First-principles data

Formula  Symmetry  Case  measured  Functional  Remark  Result
ordered In$_{0.875}$Ga$_{0.125}$P  #216  Al in an interstitial position  -  the study of a defect (r2SCAN+rVV10, against HSE06's band edges)  -  defect's formation energy in mid-gap, under the growth that favours it 2.60 eV; interstitial's formation energy in mid-gap, from its element 1.84 eV
Cd$_{3}$(BO$_{3}$)$_{2}$ (cadmium orthoborate)  #2  -  -  HSE06  -  computed least direct gap 3.59 eV
Sn$_{15}$CH$_{64}$(1-11) surface  #1  -  -  r2SCAN+rVV10  -  surface energy 0.08 J/m2
MgAg6Al3  P21/m  (001) surface  -  r2SCAN  -  work function 4.27 eV
Sc$_{3}$Hf$_{5}$N$_{8}$  #166  isolated Tc impurity  -  r2SCAN  -  heat of solution of Tc 1.33 eV; heat of solution of Tc at saturation 1.46 eV; change of volume by one atom of Tc -3.8 Å³
LiTl$_{3}$O$_{2}$(100) surface  #12  -  -  band alignment in G0W0 (on r2SCAN's bands)  about 0.5 eV more on a face of like energy  ionisation energy by G0W0 5.36 eV; electron affinity by G0W0 3.93 eV; barrier for holes from GaAs by G0W0 at the most stable face -0.38 eV
Pr$_{2}$Al$_{2}$Ge  #63  -  -  r2SCAN  -  energy of formation -0.73 eV/atom
BS (boron monosulfide)  #160  -  -  optB86b-vdW  -  barrier to sliding 1.01 meV/Å²; barrier to sliding, at the harder gap if there are two 1.01 meV/Å²
Na$_{2}$AgGdBr$_{6}$  #14  -  -  HSE06  -  computed least direct gap 4.39 eV
AlSiCN  Pmn21  -  -  r2SCAN  -  density 3.24 g/cm³; cohesive energy 6.08 eV/atom
Nb$_{3}$Al (triniobium aluminide)  #63  (010) surface plane  -  r2SCAN  -  work function 4.71 eV
YGe$_{3}$  #221  -  -  r2SCAN  -  bulk modulus 79 GPa
GaTi8N4  I4/m  (310) surface  -  r2SCAN  -  surface energy 2.07 J/m2
MnCdSb  #129  -  -  r2SCAN  -  volume 22.1 Å³/atom
TiGeSi  #15  -  -  r2SCAN  -  volume 14.9 Å³/atom
RbLiCdO$_{2}$  #12  -  -  r2SCAN  -  density 5.01 g/cm³; energy above competing phases 3 meV/atom; cohesive energy 3.29 eV/atom
Nb$_{3}$Sb  #223  -  Debye temperature 345 K (by calorimetry)  r2SCAN, from the elastic constants  -  longitudinal sound speed of a polycrystal 5.73 km/s; shear sound speed of a polycrystal 3.10 km/s; Debye temperature from the elastic constants 389 K
Zr$_{2}$CoP  #11  -  -  r2SCAN+rVV10  -  energy of formation -0.97 eV/atom
CaAl$_{12}$(321) surface  #139  -  -  r2SCAN  -  surface energy 0.91 J/m2
Gd$_{2}$Os(001) surface  #11  -  -  r2SCAN+rVV10  -  surface energy 1.15 J/m2
Ba3Ag4Sn4  Immm  -  -  r2SCAN  -  density 6.62 g/cm³; energy above competing phases 22 meV/atom; cohesive energy 3.28 eV/atom; states at Fermi level 0.47 per eV per atom
Sc$_{3}$CoC$_{4}$(110) surface  #71  -  -  r2SCAN  -  surface energy 1.88 J/m2
Hf2TiO6  P21/c  -  -  r2SCAN  -  electronic permittivity by r2SCAN 5.06
monoclinic zinc tungstate  -  -  -  PBEsol  -  net moment 0.00 μB/atom